Calculations on Zr₃S₂SeTe₃ [Cm, No. 8] (at a pressure of 6 GPa) with rVV10 yield a volume of 24.5 Å^3/atom.

Calculations on 3R-tungsten(IV) sulfide [R3m, No. 160] (-2.4% [1-100] uniaxial strain, lateral dimensions fixed) with r2SCAN+D3(BJ) yield a lowest zone-center optical phonon frequency (negative if imaginary) of 301.7 cm-1.

Calculations on BeMgSn₂P₄ [I-42m, No. 121] with PET-OMat-S+D3(BJ) (machine-learned potential) yield an arithmetic mean of the Voigt and Reuss shear moduli of 37.42 GPa, an E_Hill of 95.02 GPa, a stiffness matrix element C11 of 108.2 GPa, a stiffness matrix element C12 of 51.80 GPa, a stiffness matrix element C13 of 52.84 GPa and a stiffness matrix element C33 of 90.01 GPa.

Calculations on molybdenum boron carbide (Mo₂BC) [Amm2, No. 38] with GGA-PBEsol yield a bulk elastic modulus of 343 GPa.

Calculations on In₃AlPSb₃ [P3m1, No. 156] with HSE12s yield a theoretical energy band gap of 0.00 eV.

With LDA, we obtain for BiAsSe₃ [R3m, No. 160] (at a pressure of 3 GPa) a theoretical energy band gap of 0.28 eV.

Calculations on Ge2As2S2Te3 [R3m] with rVV10 yield a volume of 26.7 Å^3/atom.

With WC, we obtain for zinc-blende beryllium monoxide a theoretical energy band gap of 6.69 eV. Measurements on BeO (wurtzite, P63mc) find a band gap of 10.6 eV.